DFT results

NaAgF4 [I4/mcm] was studied in HSE06 hybrid DFT, where its calculated least direct gap equals 3.52 eV.
B1 Rh1 [P6₃/mmc] was studied in r2SCAN meta-GGA, where its net magnetic moment equals 0.00 μB per atom.
the Ni1 O3 Te1 (001) surface [Pnma] was studied in r²SCAN+U, where its surface energy equals 0.43 J/m².
Within r2SCAN meta-GGA, the (0001) surface of MnCoCuGe2 [P3m1] is found to have a surface energy of 1.29 J/m².
BaSe3 [P-421m] was studied in HSE06 hybrid DFT, where its calculated band gap equals 1.91 eV. In experiments on it, the band gap is 1.6 eV (powder, optical absorption edge).
the L12 ZrIr₃ (211) surface [Pm-3m] was studied in r2SCAN meta-GGA, where its surface energy equals 2.95 J/m².
Cs3 Na1 Pb4 [Cmcm] was studied in HSE06 hybrid DFT, where its calculated band gap equals 0.89 eV.
Within r2SCAN meta-GGA, antifluorite Sr₂Si is found to have a formation energy of -0.46 eV per atom. When Sr2Si (Pnma) is measured, the formation enthalpy is -119.1 kJ/mol (powder, 298 K, Knudsen effusion mass spectrometry and weight loss).
Within r2SCAN meta-GGA, La3 Si2 [P4/mbm] is found to have a shear modulus of 31 GPa and a Young's modulus of 80 GPa.
Within r2SCAN meta-GGA, Rh1 Zr5 [Cmcm] is found to have a net magnetic moment of 0.00 μB per atom.
Within r²SCAN+U, Mn2 O13 P4 [P2₁/c] is found to have a net magnetic moment of 0.00 μB per atom.
Within r2SCAN meta-GGA, Ca2 Mn2 Ni15 [R-3m] is found to have a largest atomic moment of 3.73 μB, a magnetisation of 0.79 T, a size of the spin polarisation at Fermi level of 67 % and a lead of parallel spins over the best other order of 18 meV per magnetic atom.
Within r²SCAN+D4, the O3 P4 S6 (001) surface [P2₁/m] is found to have a surface energy of 0.09 J/m².
Within r2SCAN meta-GGA, Sc11Ru4 [Fm-3m] is found to have a shear modulus of 24 GPa and a Young's modulus of 66 GPa.
SrZrN2 [R-3m] was studied in r2SCAN meta-GGA, where its net magnetic moment equals 0.00 μB per atom.
Within r2SCAN meta-GGA, NaPt6Ge4 [P-6m2] is found to have a bulk modulus of 172 GPa.